According to mBEEF, intermetallic Ti$_{3}$Ga$_{3}$Al$_{2}$ [Pmmm, #47] has an enthalpy of formation of -0.49 eV per atom. Experimentally, VO2 (P42/mnm) has a formation enthalpy of -2.46 eV/atom (tetragonal). At the GGA-PBEsol level, rutile VO2 [P42/mnm] shows an enthalpy of formation of -2.37 eV per atom. According to PBE0, Li7BiO6 [R3] (on the lattice of Li7NbO6) has a theoretical lowest direct bandgap of 4.957 eV. Measurements on C31H19N3 (Cc) at ambient pressure find a volume of 10.31 Å³/atom (102 K, diffraction). At the r2SCAN+D3(BJ) level, C31H19N3 [Cc] (at 1.5 GPa) shows an atomic volume of 9.0 Å³ per atom. At the r²SCAN level, intermetallic GdIn$_{4}$ [P2$_{1}$/m, #11] (remark: doubtful: it includes the strain energy of another functional's geometry) shows an enthalpy of formation of -0.36 eV per atom. At the PET-MAD-S 1.6 (machine-learned potential) level, CdAg$_{2}$SiSTe$_{3}$ [P1, #1] (P1-type order, 50% pairs of dissimilar atoms) shows an atomic volume of 29.0 Å³ per atom. According to TPSS, Ca2Ir4InSi3 [P-4m2] has a theoretical E$_{g}$ of 0.00 eV. According to r²SCAN, InAl4PSb4 [R3m] has an enthalpy of formation of -0.27 eV per atom.